DFT results

In experiments on bulk AgInS2 (Pna21), the band gap is 1.98 eV (300 K, polarized electroreflectance). Calculations on the (010) surface of AgInS2 [Pna21] (12.3 Å film) with DFT-LDA yield a computed VBM–CBM gap of 1.0 eV.
With DFT (PBEsol), we obtain for a neutral interstitial hydrogen atom (Hᵢ) in orthorhombic ordered AlP₀.₅As₀.₅ [#31] (periodic cell with 32 atoms) (remark: doubtful) a cell spin magnetic moment of 0.108 μ_B and a maximum spin magnetic moment on a single atom of 0.003 μ_B.
With PET-MAD-S 1.6 (machine-learned potential), we obtain for a sheet of ZrSnSe2S2 a formation enthalpy of -1.0 eV atom⁻¹.
With HSE06 hybrid DFT, we obtain for an atomically thin sheet of orthorhombic Al₂I₂P₂Zn [#42] (1L) a computed direct gap Eg,dir of 2.697 eV.
With DFT-LDA, we obtain for orthorhombic As₂MoNb [#44] a formation enthalpy of -0.5 eV atom⁻¹.
With DFT (PBEsol), we obtain for the (100) surface of WMoSi4 [C2/m] (11.7 Å film) a N(E) within ~0.2 eV of EF of 0.417 states/eV per atom.
Calculations on the (0001) surface of In2S3 [R-3c] (5.9 Å film) with DFT (PBEsol) yield a surface formation energy of 0.3 J m⁻².
With WC, we obtain for a neutral missing selenium atom (v_Se) (site 2 of 4) in monoclinic ordered Ta₀.₂₅Nb₀.₇₅Se₂ [#10] (vs. pure elements, 24 atoms/cell) (remark: doubtful: it includes the strain energy of another functional's geometry) an E_f of 3.0 eV.
With revPBE, we obtain for orthorhombic tantalum(IV) carbide (TaC) [#71] a N(E) within ~0.4 eV of EF of 0.310 states/eV per atom.
With DFT (PBE), we obtain for nitrogen on the silicon site (N_Si) in cubic C₅Si₃ [#215] (1 out of 12) (remark: doubtful) a cell spin magnetic moment of 0.182 μ_B and a maximum spin magnetic moment on a single atom of 0.004 μ_B.
Calculations on the (001) surface of cubic columbium (Nb) [#229] (16.5 Å thick film) with rev-vdW-DF2 yield a N(E) within ~0.2 eV of EF of 1.243 states/eV per atom.
Calculations on cubic Ca₃SnTe₄ [#221] with DFT-LDA yield a harmonic mean of the directional hole effective masses of 0.046 m0, a Hill shear modulus of 26.36 GPa, an E_Hill of 66.37 GPa, a Hill-averaged Poisson ratio of 0.259, an aggregate compressional wave velocity VP of 4.000 km s⁻¹ and a S-wave velocity of the polycrystalline material of 2.281 km s⁻¹.
Calculations on the (11-20) surface of Nb3VN4 [P-6m2] (5.8 Å film) with DFT (PBE) (remark: doubtful: it includes the strain energy of another functional's geometry) yield a surface formation energy of 2.6 J m⁻².
With HSE06 hybrid DFT, we obtain for a rhombohedral MgPbSeTe(11-20) slab [#160] (4.3 Å thick film) a computed direct gap Eg,dir of 2.884 eV.
Calculations on InBP2 [R3m] with DFT (PBEsol) yield a cell parameter a of 3.629 angstrom and a lattice parameter c of 18.80 angstrom.
Experiment gives Au (Fm-3m) a bulk modulus of 173.5 GPa (fcc, 298 K). With r2SCAN meta-GGA, we obtain for fcc gold an incompressibility of 155 GPa.
Measurements on MgO4Rh2 (Fd-3m) find a volume of 11.08 Å³/atom (diffraction). With DFT-LDA, we obtain for spinel MgO₄Rh₂ [#227] a mean atomic volume of 11 Å³ per atom.
Calculations on triclinic Ba₄Ge₃O₁₂Si [#1] with vdW-DF-cx yield a computed VBM–CBM gap of 3.8 eV.
With DFT (PBE), we obtain for tetragonal ordered Hf₀.₅Zr₀.₅N [#123] a mean atomic volume of 12 Å³ per atom.
Calculations on an atomically thin sheet of monoclinic ordered W₀.₂₅Mo₀.₇₅S₂ [#6] (2-layer-thick film) with SevenNet-l3i5+D3(BJ) (machine-learned potential) yield a cleavage energy Ecl of 0.6 J m⁻².
Calculations on palladium on the copper site (Pd_Cu) in cubic Laves phase Be₂Cu (x_Pd = 6.25%) with DFT (PBE) yield a N(E) within ~0.4 eV of EF of 0.161 states/eV per atom.
With DFT (PBE), we obtain for monoclinic ordered InAs₀.₂₅P₀.₇₅ [#8] (remark: doubtful: the gap is so narrow that the bands may be inverted) an average electron effective mass of 0.02 m0.
With DFT-LDA, we obtain for the (110) surface of sinoite (disilicon dinitride oxide) (9.4 Å thick film) (remark: doubtful: it includes the strain energy of another functional's geometry) a surface formation energy of 2.1 J m⁻².
Calculations on the (001) surface of CsSi [Cmcm] (11.7 Å film) with SCAN yield a vacuum work function of 1.5 eV.
Calculations on a rhombohedral elemental antimony(11-20) slab (8.7 Å thick film) with DFT (PBE) (remark: doubtful) yield a N(E) within ~0.2 eV of EF of 0.191 states/eV per atom.
Calculations on tetragonal CaMnSi [#129] with DFT-LDA (remark: doubtful: it includes the strain energy of another functional's geometry) yield a formation enthalpy of -0.4 eV atom⁻¹.
Calculations on hexagonal B₄LaRu₆Th [#191] with PET-MAD-S 1.6 (machine-learned potential) yield a Hill shear modulus of 111.3 GPa, an E_Hill of 283.3 GPa, a C11 of 372.8 GPa, a C12 of 169.7 GPa, a C13 of 90.81 GPa and a C33 of 424.0 GPa.
With HSE06 hybrid DFT, we obtain for the (001) surface of monoclinic bismuth antimonide (BiSb) [#10] (19.2 Å thick film) a vacuum work function of 4.3 eV.
Calculations on a neutral missing molybdenum atom (v_Mo) (next to 4 Ag, 4 Ir, 1 Mo and 3 W) in monoclinic Ag₃Ir₃Mo₂W₄ [#6] (periodic cell with 24 atoms) with vdW-DF yield a N(E) within ~0.4 eV of EF of 0.692 states/eV per atom.
Calculations on monoclinic La₃Nb₂O₁₄Y₃ [#6] with r2SCAN meta-GGA yield a formation enthalpy of -3.7 eV atom⁻¹.
With DFT (PBEsol), we obtain for rhombohedral Al₂NP [#160] a formation enthalpy of -0.7 eV atom⁻¹.
With PBE+D3(BJ), we obtain for a neutral tungsten antisite on the niobium site (W_Nb) in hexagonal NbS₄W [#187] (periodic cell with 24 atoms) (remark: doubtful) a N(E) within ~0.4 eV of EF of 0.286 states/eV per atom.